Calculated properties

Crystal	Symmetry	measured	Functional	Result
ordered Ta<sub>0.2</sub>Nb<sub>0.8</sub>	I4/m, No. 87	Ta0.2Nb0.8 (alloy, Im-3m): Debye temperature 257 K (calorimetric, low-temperature specific heat)	PET-MAD-S 1.6 (machine-learned potential)	elastic constant C<sub>44</sub> 15.89 GPa; ν (Hill average) 0.424; longitudinal wave velocity of the polycrystalline aggregate 3.655 km/s; polycrystalline transverse sound velocity 1.326 km/s; Debye temperature from elastic constants 170.4 K
Co<sub>5</sub>Cu	P-6m2, No. 187	-	MACE-MPA-0 (machine-learned potential)	elastic constant C<sub>44</sub> 64.87 GPa; ν (Hill average) 0.309; longitudinal wave velocity of the polycrystalline aggregate 5.689 km/s; polycrystalline transverse sound velocity 2.992 km/s; Debye temperature from elastic constants 447.0 K
K<sub>2</sub>AgVCl<sub>6</sub>	P-3m1, No. 164	-	SevenNet-0 (machine-learned potential)	elastic constant C<sub>44</sub> 2.64 GPa; ν (Hill average) 0.345
Fe<sub>4</sub>Pt<sub>5</sub>Ni	P4/mmm, No. 123	-	PET-OMat-S (machine-learned potential)	elastic constant C<sub>44</sub> 166.8 GPa; ν (Hill average) 0.276; longitudinal wave velocity of the polycrystalline aggregate 5.191 km/s; polycrystalline transverse sound velocity 2.887 km/s; Debye temperature from elastic constants 406.7 K
NiCu4Al2	R3m	-	EAM (force field)	elastic constant C<sub>44</sub> 19.75 GPa; ν (Hill average) 0.372; longitudinal wave velocity of the polycrystalline aggregate 4.052 km/s; polycrystalline transverse sound velocity 1.827 km/s; Debye temperature from elastic constants 260.1 K
Ba<sub>2</sub>NbO<sub>4</sub>	I4/mmm, No. 139	-	MACE-MPA-0 (machine-learned potential)	elastic constant C<sub>44</sub> 39.09 GPa; ν (Hill average) 0.268; longitudinal wave velocity of the polycrystalline aggregate 4.778 km/s; polycrystalline transverse sound velocity 2.689 km/s; Debye temperature from elastic constants 346.5 K
Cs<sub>2</sub>PtF<sub>4</sub>Br<sub>2</sub>	I4/mmm, No. 139	-	PET-MAD-S 1.6+D3(BJ) (machine-learned potential)	elastic constant C<sub>44</sub> 3.81 GPa; highest Gamma-point phonon wavenumber of the calculated cell 544.7 1/cm; ν (Hill average) 0.303; longitudinal wave velocity of the polycrystalline aggregate 2.354 km/s; polycrystalline transverse sound velocity 1.250 km/s; Debye temperature from elastic constants 145.1 K
PtPdNi<sub>2</sub>	R-3m, No. 166	-	EAM (force field)	elastic constant C<sub>44</sub> 50.38 GPa; ν (Hill average) 0.358; longitudinal wave velocity of the polycrystalline aggregate 4.325 km/s; polycrystalline transverse sound velocity 2.037 km/s; Debye temperature from elastic constants 291.1 K
wurtzite HgSe	P6<sub>3</sub>mc, No. 186	HgSe (F-43m): Poisson's ratio 0.361 (isotropic average of measured elastic constants), Debye temperature 151 K (from elastic constants, 10 MHz pulse-echo elastic constants)	Stillinger-Weber (force field)	elastic constant C<sub>44</sub> 17.02 GPa; ν (Hill average) 0.337; longitudinal wave velocity of the polycrystalline aggregate 3.050 km/s; polycrystalline transverse sound velocity 1.511 km/s; Debye temperature from elastic constants 166.0 K
LaAuSi	P6<sub>3</sub>/mmc, No. 194	-	PET-OMAD-S (machine-learned potential)	elastic constant C<sub>44</sub> 41.54 GPa; ν (Hill average) 0.282
CoPt<sub>3</sub>	I4/mmm, No. 139	-	MACE-MPA-0 (machine-learned potential)	elastic constant C<sub>44</sub> 113.2 GPa; ν (Hill average) 0.340; longitudinal wave velocity of the polycrystalline aggregate 4.528 km/s; polycrystalline transverse sound velocity 2.227 km/s; Debye temperature from elastic constants 303.9 K
MgAgCu	P4/nmm, No. 129	-	PET-MAD-S 1.6 (machine-learned potential)	elastic constant C<sub>44</sub> 58.43 GPa; ν (Hill average) 0.323; longitudinal wave velocity of the polycrystalline aggregate 4.049 km/s; polycrystalline transverse sound velocity 2.070 km/s; Debye temperature from elastic constants 275.0 K